crystal & symmetry & system & functional & average volume per atom [A^3/atom] & lab value \\
\hline
hexagonal InSc$_3$ & - & - & HSE06 & 23 & volume 23.13 Å³/atom (diffraction) \\
orthorhombic Se$_2$Ti & Pbcn & -2.4% (001) biaxial strain & PET-OMAD-S (machine-learned potential) & 20 & unstrained Se2Ti (P-3m1): volume 21.60 Å³/atom (diffraction) \\
monoclinic Mg$_2$O$_7$V$_2$ & C2/m & -1.5% (100) biaxial strain & r2SCAN & 12 & unstrained Mg2O7V2 (P-1): volume 12.13 Å³/atom (diffraction) \\
tetragonal Ag$_2$BaSe$_4$Si & I$\bar{4}$2m & +1% (001) biaxial strain & PBEsol & 25 & - \\
orthorhombic C$_4$MoTa$_2$Zr & Pmmm & - & r2SCAN & 11 & - \\
tetragonal Ag$_2$LaSn$_2$ & I4/mmm & - & PBEsol & 24 & - \\
orthorhombic AuLiO$_2$ & Cmcm & - & r2SCAN & 12 & - \\
zinc-blende BeO & - & - & SevenNet-0 (machine-learned potential) & 7 & BeO (P63mc): volume 6.90 Å³/atom (diffraction) \\
orthorhombic AuBa$_2$ & Cmce & - & PET-MAD-S 1.6 (machine-learned potential) & 48 & - \\
monoclinic KLiO$_4$Zn$_3$ & Cm & - & r2SCAN & 12 & - \\
monoclinic CsI$_2$ & C2/m & - & LDA & 48 & - \\
orthorhombic ordered GaP$_{0.25}$As$_{0.25}$Sb$_{0.5}$ & Pmm2 & - & r2SCAN+D3(BJ) & 25 & - \\
orthorhombic NbSi$_2$ & Cmcm & -1.2% (001) biaxial strain & PBEsol & 15 & unstrained NbSi2 (P6222): volume 14.60 Å³/atom (diffraction) \\
BiSbS2O6F2 & Pm & - & SevenNet-0 (machine-learned potential) & 18 & - \\
tetragonal CuGaTe$_4$Zn$_2$ & I$\bar{4}$2m & -0.8% (100) biaxial strain & optB88-vdW & 29 & - \\
hexagonal C$_2$GeTa$_4$Zn & P$\bar{6}$m2 & - & LDA & 14 & - \\
rhombohedral Al$_4$AsNP$_2$ & R3m & - & LDA & 18 & - \\
anti-CdI2-type CTa$_2$ & - & - & PBEsol & 14 & volume 13.77 Å³/atom (293 K, diffraction) \\
hexagonal B$_2$CaRu$_3$ & P6/mmm & - & MS-PBEl & 13 & - \\
monoclinic Au$_2$In$_5$Sr & C2/m & - & MACE-MPA-0 (machine-learned potential) & 26 & - \\
monoclinic PdRb$_2$SSe & C2/m & - & PBE0 & 28 & - \\
trigonal HgMg$_5$S$_3$Se$_3$ & P3m1 & - & r2SCAN & 25 & - \\
tetragonal As$_2$PbSi & I$\bar{4}$2d & - & HSE06 & 25 & - \\
orthorhombic AgAuSn$_8$ & C222 & - & MS-B86bl & 25 & - \\